{"compound": "Sr2AlNbO6", "space_group": "P4/mmm", "method": "GW (G0W0@PBE)", "calculated minimum direct band gap [eV]": 2.902}
{"compound": "SnAu3", "space_group": "I4/mmm", "method": "DFT (PBEsol)", "ΔE_f [eV per atom]": -0.07}
{"compound": "ZrTe2", "system": "sheet", "method": "WC", "E_vac − E_F [eV]": 4.88}
{"compound": "TaMo", "space_group": "Pm-3m", "method": "AM05", "remark": "doubtful", "average v_F [10⁵ m/s]": 7.938}
{"compound": "InAu7O4", "space_group": "C2/m", "system": "+3% equibiaxial strain in (100), other strain components zero", "method": "TPSS", "strain-induced change in total energy [meV/atom]": 13.14, "mean in-plane normal stress in the tension-positive convention [GPa]": 3.650}
{"compound": "In3AlP4", "space_group": "R3m", "system": "+2% (0001) biaxial strain", "method": "HSE06 hybrid DFT", "calculated minimum direct band gap [eV]": 1.749, "experiment": "In3AlP4 (alloy, P63mc): band gap = 2.05 eV (nanostructure, 300 K, cathodoluminescence)"}
{"compound": "Au4Al5Ga3", "space_group": "P-43m", "method": "DFT (PBE)", "volume [Å³/atom]": 18.8}
{"compound": "MoTe2", "system": "sheet, -2.4% biaxial strain in its plane", "method": "DFT (PBE)", "strain-induced change in total energy [meV/atom]": 14.70, "mean in-plane stress (σ_xx + σ_yy)/2 (negative in compression) [N/m]": -2.714}
{"compound": "In2GaAl3P6", "space_group": "Cm", "method": "PET-MAD-S 1.6 (machine-learned potential)", "compression modulus [GPa]": 75}
{"compound": "HfTiO4", "space_group": "P21", "system": "-0.5% uniaxial strain along [100]", "method": "PET-MAD-S 1.6+D3(BJ) (machine-learned potential)", "volume [Å³/atom]": 10.5}
{"compound": "Ni2AgCuAl2", "space_group": "Amm2", "method": "DFT (PBEsol)", "ΔE_f [eV per atom]": -0.14}
{"compound": "TaWN2", "space_group": "Pmm2", "system": "+3% (010) biaxial strain", "method": "vdW-DF2", "lowest optical-branch frequency at the BZ center (negative for an imaginary mode) [cm⁻¹]": 76.47}